Within AM05, CrIrPd<sub>6</sub> (P4/mmm) (remark: doubtful) is found to have a theoretical bandgap energy of 0.00 eV.

Within PBEsol0, CdHgZn<sub>6</sub>Te<sub>8</sub> (Cm) (uniaxial strain ∥ [010]: +3%) is found to have a theoretical bandgap energy of 1.91 eV.

Within TPSS, LuCuO<sub>3</sub> (Pm-3m) (keeping the LaCuO<sub>3</sub> lattice) is found to have a theoretical bandgap energy of 0.00 eV.

Within HSE06, YCo<sub>3</sub>B<sub>2</sub> (P6/mmm) is found to have a theoretical bandgap energy of 0.00 eV. As measured, YCo3B2 (P6/mmm) has a band gap of 0 eV (a metal, no gap).

Within DD-r²SCANH, C24H16N2 (P21/c) is found to have a theoretical bandgap energy of 3.21 eV.

Within PBEsol, TaMoIr<sub>2</sub>Co<sub>4</sub> (Amm2) is found to have a theoretical bandgap energy of 0.00 eV.

V<sub>4</sub>AuAsO<sub>2</sub> (P-6m2) (keeping the Ti<sub>4</sub>AuAsO<sub>2</sub> lattice) was studied in TASK, where its theoretical bandgap energy equals 0.00 eV.

Within HSE06+D3, TeAsI (Cm) (Pm-type order, 50% pairs of dissimilar atoms) is found to have a theoretical bandgap energy of 1.45 eV.

AuCd<sub>2</sub>InSe<sub>4</sub> (Cm) was studied in HSE06, where its theoretical bandgap energy equals 0.34 eV.

Within HSE06, ZrAl2 (P6222) is found to have a theoretical bandgap energy of 0.00 eV. When ZrAl2 (P63/mmc) is measured, the band gap is 0 eV (a metal, no gap).

Within HSE06, La (P6<sub>3</sub>/m) is found to have a theoretical bandgap energy of 0.00 eV. When La (fcc, Fm-3m) is measured, the band gap is 0 eV (a metal, no gap).

Within HSE12, Ni<sub>4</sub>Mo<sub>3</sub>WO<sub>16</sub> (C2) is found to have a theoretical bandgap energy of 3.49 eV.

Within HSE06, Zn<sub>2</sub>Hg<sub>2</sub>SSe<sub>3</sub> (R3m) (keeping the Cd<sub>2</sub>Hg<sub>2</sub>SSe<sub>3</sub> lattice) is found to have a theoretical bandgap energy of 0.38 eV.

Within PBEsol+DMFT, Fe<sub>3</sub>Co<sub>2</sub>Ni<sub>7</sub> (C2) ((001) biaxial strain, ε = -2%) is found to have a theoretical bandgap energy of 0.00 eV.

C<sub>6</sub>H<sub>18</sub>BGaO (P2<sub>1</sub>/c) (2 GPa) was studied in HSE06+D3, where its theoretical bandgap energy equals 7.19 eV.

ErV2 (P6/mmm) was studied in MS-PBEl, where its theoretical bandgap energy equals 0.00 eV.

Within HSE06, Tm<sub>2</sub>O<sub>2</sub>Se (P-3m1) (remark: doubtful) is found to have a theoretical bandgap energy of 2.16 eV.

Within TASK, K<sub>2</sub>MnBr<sub>4</sub> (I4/mmm) (remark: not the ground state) is found to have a theoretical bandgap energy of 3.43 eV.

Within DD-r²SCANH, LiHfCoGe (F-43m) (keeping the LiHfIrGe lattice) is found to have a theoretical bandgap energy of 1.43 eV.

PdNiCuSb (Pmmm) was studied in HSE06, where its theoretical bandgap energy equals 0.00 eV.

Within PBE0-1/3, Cs<sub>2</sub>LiCrF<sub>6</sub> (P-3m1) is found to have a theoretical bandgap energy of 8.27 eV.

GaBr2 (Cm) was studied in r2SCAN, where its theoretical bandgap energy equals 3.23 eV.

rhombohedral Al5GaInP7 (R3m) (+2% (0001) biaxial strain) was studied in SCAN+rVV10, where its theoretical bandgap energy equals 1.56 eV.

Within HISS, FeSi-type RuSi (P213) (+1.5% biaxial strain in the (111) plane, other dimensions held) is found to have a theoretical bandgap energy of 1.00 eV. In experiments on unstrained RuSi (P213), the band gap is 0.31 eV (activated resistivity).

Ti2FeIr2PdZnGa (I212121) (+2.4% uniaxial strain along [100], other dimensions held) was studied in vdW-DF2, where its theoretical bandgap energy equals 0.00 eV.

Within RS-DDH, SiO2 (P6322) (-2.4% uniaxial strain along [0001], other dimensions held) is found to have a theoretical bandgap energy of 9.92 eV. In the lab, unstrained SiO2 (amorphous, fused silica) shows a band gap of 9.0 eV (298 K).

MoSnS<sub>4</sub> (Pmmn) was studied in HSE06+D3(BJ), where its theoretical bandgap energy equals 0.00 eV.

Within HSE06, Al<sub>3</sub>Sb<sub>2</sub>As (Cmcm) (uniaxial strain ∥ [001]: -1.2%) is found to have a theoretical bandgap energy of 0.00 eV.

As<sub>4</sub>Te<sub>3</sub> (R-3m) was studied in r²SCAN+D4, where its theoretical bandgap energy equals 0.00 eV.

Sr<sub>2</sub>Cd<sub>3</sub>ZnGa<sub>4</sub> (P-4m2) was studied in HSE06, where its theoretical bandgap energy equals 0.00 eV.

Within GFN1-xTB (tight binding), SiGe<sub>7</sub> (P-4m2) (remark: doubtful: the gap is so narrow that the bands may be crossed or inverted) is found to have a theoretical bandgap energy of 0.06 eV.

Within HSE06, anosovite-type Ta<sub>3</sub>N<sub>5</sub> ((100) biaxial strain, ε = -0.5%) is found to have a theoretical bandgap energy of 2.19 eV.